Computed values

Hf3ON3 [I-43m]
functional: r2SCANh
calculated band-gap energy: 0.00 eV

KSbP2S6 [P1]
functional: DD-r2SCANH with spin-orbit coupling
calculated band-gap energy: 3.47 eV
experiment: KSbP2S6 (P21): band gap 2.9 eV (powder, 295 K, UV-vis diffuse reflectance)

YAg3OBr4 [P4/nmm]
functional: r²SCAN
calculated band-gap energy: 1.31 eV

Ag2Mg2CdSe4 [R-3m]
functional: HSE
calculated band-gap energy: 1.39 eV

Al2S3 [Cc]
functional: r2SCAN+rVV10
calculated band-gap energy: 3.33 eV
experiment: Al2S3 (wurtzite): band gap 4.1 eV (298 K)

LaSb3Te6 [R3m]
functional: HSE
calculated band-gap energy: 0.56 eV

Y3O4I [P4/mmm]
functional: HSE
calculated band-gap energy: 2.96 eV

HfBeSi [P6_3/mmc]
functional: r²SCAN
calculated band-gap energy: 0.00 eV

CsTl3Sn4S6 [R3]
functional: DD-r2SCANH with spin-orbit coupling
calculated band-gap energy: 1.84 eV

CsAg4InSnAs4Se12 [I-4]
functional: HSE
calculated band-gap energy: 1.51 eV

CaAl2CO2 [P-3m1]
functional: DD-r2SCANH
calculated band-gap energy: 4.45 eV

Ba3Sc2O6 [I4/mmm]
functional: DD-RSH-CAM with spin-orbit coupling
calculated band-gap energy: 4.70 eV